DFT results

LiAgO2 (space group C2/m) by DFT (r2SCAN) → E_form -0.85 eV per atom
LaOF (space group Pnma) by DFT (r2SCAN) → E_form -4.12 eV per atom; vs lab value: LaOF (R-3m): formation enthalpy -1211 kJ/mol, or -4.184 eV/atom (powder, 298 K, oxide melt drop solution calorimetry)
Co2K2O5 (space group C2/m, no. 12) by r2SCAN+U → E_form -1.22 eV per atom
Co15Mg2Lu2 (space group P-3m1, no. 164) by DFT (r2SCAN) → E_form 0.01 eV per atom
La5Te4I2 (space group R-3m, no. 166) by vdW-DF3-opt2 → E_form -1.56 eV per atom
K2CaCdAs2 (space group Ibam) by HSEsol → E_form -0.73 eV per atom
Nb3CsS6 (space group P6_3/mcm, no. 193) by DFT (r2SCAN) → E_form -1.42 eV per atom
Co2Y3Ge3 (space group Cmcm, no. 63) by DFT (r2SCAN) → E_form -0.73 eV per atom
TiFe2MnO6 (space group R3, no. 146) by r2SCAN+U → E_form -2.25 eV per atom
PbBaBr4 (space group P2_1/m, no. 11) by r2SCAN+rVV10 → E_form -1.80 eV per atom
FeF3 (space group C2) by r2SCAN+U → E_form -2.58 eV per atom; vs lab value: FeF3 (R-3c): formation enthalpy -1042 kJ/mol (298 K)
SnLi8Si (space group C2/m, no. 12) by DFT (r2SCAN) → E_form -0.30 eV per atom
Co2Cs2O5 (space group C2/c, no. 15) by r2SCAN+U → E_form -1.20 eV per atom
Ga4Mn3Si3N10 (space group C2, no. 5) by DFT (r2SCAN) → E_form -0.85 eV per atom
Sc2YB6 (space group P6/mmm, no. 191) by DFT (r2SCAN) → E_form -0.80 eV per atom
Gd(NO3)(OH)2 (space group P21) by r2SCAN+rVV10 → E_form -1.66 eV per atom
AgI (space group P3m1, no. 156) by r2SCAN+D4 → E_form -0.25 eV per atom; vs lab value: AgI (phase not stated): formation enthalpy -61.84 kJ/mol (298 K)
Mn2CuNaS3 (space group Fmmm, no. 69) by DFT-PBE → E_form -0.67 eV per atom
Zr2ScICl6 (space group P312, no. 149) by r2SCAN+rVV10 → E_form -2.03 eV per atom
Mn3CdS4 (space group P-43m, no. 215) by DFT (r2SCAN) → E_form -1.03 eV per atom
K3P (space group P6_3/mmc, no. 194) by LAK → E_form -0.35 eV per atom
ArCr2CBr2 (space group P-3m1, no. 164) by r2SCAN+rVV10 → E_form -0.43 eV per atom
Co2FeGe6 (space group P-3m1, no. 164) by DFT (r2SCAN) → E_form 0.06 eV per atom
TiLi2K2S4 (space group P4_2/mcm, no. 132) by HSEsol → E_form -1.50 eV per atom